DFT results

tetragonal Sn in P4_32_12 / PBE / atomic volume 31.7 A^3/atom [lab value: Sn (I41/amd): volume 27.06 Å³/atom (298 K, diffraction)]
trigonal RuIrCo in P3m1, -2.25% biaxial strain in the (0001) plane, other dimensions held / SevenNet-l3i5 (machine-learned potential) / ΔE vs. the undeformed cell 37.03 meV/atom / average in-plane stress (σxx + σyy)/2 (tensile > 0) -21.84 GPa
hexagonal Nb4C3Ge in P6_3/mmc / PBEsol / theoretical density 7.968 g cm⁻³ / average nearest-neighbour interatomic distance 2.257 angstrom / unit-cell parameter a 3.148 angstrom / unit-cell parameter c 23.33 angstrom / Ge-site bond length averaged over the 6 nearest neighbours 2.773 angstrom
monoclinic In2Ga3Sb3N8 in Pm / PET-OMAD-S (machine-learned potential) / atomic volume 14.8 A^3/atom
FePt in R-3m / PW91 / density of states N(E) averaged over approximately EF ± 0.2 eV 0.744 states/eV per atom / Fermi velocity averaged over the Fermi surface 4.554 10⁵ m/s / spin polarization near the Fermi level -49.15 % / largest local magnetic moment (spin contribution) 2.860 μB [lab value: FePt (P4/mmm): ordered moment 2.8 μB (for Fe)]
hexagonal AgNi4In in P-6m2 / MACE-MPA-0 (machine-learned potential) / c11 132.8 GPa / c12 221.6 GPa / c13 52.17 GPa / c33 290.8 GPa / c44 10.86 GPa
tetragonal GeSi3 in P-4m2, +1.5% biaxial strain in the (100) plane / GFN1-xTB (tight binding) / atomic volume 23.0 A^3/atom
monoclinic TaSnSe4 in P2/m / rev-vdW-DF2 / formation energy -0.54 eV per atom